| crystal | symmetry | case | experimental value | functional | remark | result |
|---|---|---|---|---|---|---|
| rhombohedral CoCd6 | R-3 | - | - | PBEsol | doubtful | spin polarization ratio near the Fermi energy -51.05 % |
| tetragonal Pb4Fe | P4/mcc | - | - | HSE03 | - | spin polarization ratio near the Fermi energy -10.18 %; largest atomic spin magnetic moment 3.135 μ_B |
| orthorhombic Ti2Ba2O5 | Pmmm | - | - | r2SCAN | doubtful | spin polarization ratio near the Fermi energy 46.94 % |
| cubic Zn6Fe | Fm-3m | spins ferromagnetic | - | LDA | doubtful | spin polarization ratio near the Fermi energy 10.80 % |
| tetragonal Co5MgBaP2 | P4/mmm | - | - | PBEsol | - | spin polarization ratio near the Fermi energy -52.94 %; largest atomic spin magnetic moment 1.448 μ_B |
| tetragonal Mo5Co4Nb | P4/mmm | - | - | r2SCAN | - | spin polarization ratio near the Fermi energy 8.73 %; largest atomic spin magnetic moment 1.794 μ_B |
| cubic RuTlKF6 | F-43m | - | - | LDA | - | spin polarization ratio near the Fermi energy -100 %; largest atomic spin magnetic moment 1.436 μ_B |
| tetragonal In3CuNd | I4mm | - | - | PBEsol | - | spin polarization ratio near the Fermi energy 75.90 %; largest atomic spin magnetic moment 3.173 μ_B |
| hexagonal Ni2Au3Ca | P6/mmm | on the lattice of BaAu3Ni2 | - | r2SCAN | - | spin polarization ratio near the Fermi energy -43.46 %; Hill shear modulus 32.92 GPa; VRH Young's modulus 87.27 GPa; elastic stiffness coefficient c11 104.5 GPa; elastic stiffness coefficient c12 59.79 GPa; elastic stiffness coefficient c13 68.93 GPa |
| trigonal VTaHf2S8 | P3m1 | on the lattice of Hf2TaZrS8 | - | vdW-DF2 | - | spin polarization ratio near the Fermi energy 51.54 %; largest atomic spin magnetic moment 1.269 μ_B |
| tetragonal Cu4Ni5Co | P4/mmm | - | - | SCAN+rVV10 | doubtful | spin polarization ratio near the Fermi energy -48.71 % |
| CeAuGe | P63mc | -1.6% biaxial strain in the (11-20) plane | unstrained CeAuGe (P63mc): ordered moment = 1.05 μB (for Ce, 1.5 K, neutron powder diffraction) | PBEsol | - | spin polarization ratio near the Fermi energy 86.14 %; largest atomic spin magnetic moment 0.796 μ_B; strain energy 5.703 meV atom⁻¹; average in-plane stress (tensile positive) -2.476 GPa |
| orthorhombic InZnEu | Imm2 | +0.8% biaxial strain in the (001) plane | - | PBEsol | - | spin polarization ratio near the Fermi energy 72.20 %; largest atomic spin magnetic moment 6.819 μ_B; strain energy 0.848 meV atom⁻¹; average in-plane stress (tensile positive) 0.690 GPa |
| trigonal Sn2AuAgCe2 | P3m1 | - | - | PBEsol | - | spin polarization ratio near the Fermi energy 92.46 %; largest atomic spin magnetic moment 0.875 μ_B |
| tetragonal MnNi3Y2Ge4 | P-4m2 | -2.4% biaxial strain in the (001) plane | - | v2-sregTM | doubtful | spin polarization ratio near the Fermi energy 17.80 % |
| Ba2CoB2O6 | R-3m | +1.2% biaxial strain in the (0001) plane | - | LDA | - | spin polarization ratio near the Fermi energy -99.90 %; largest atomic spin magnetic moment 2.517 μ_B |